DFT results

PBE run on ordered W₀.₅Mo₀.₅Se₂ [P3̄m1] finished: calculated lowest direct band-gap energy E_dir = 1.319 eV [expt.: W0.5Mo0.5Se2 (alloy, P63/mmc): smallest direct gap = 1.6 eV (80 K, reflectance)]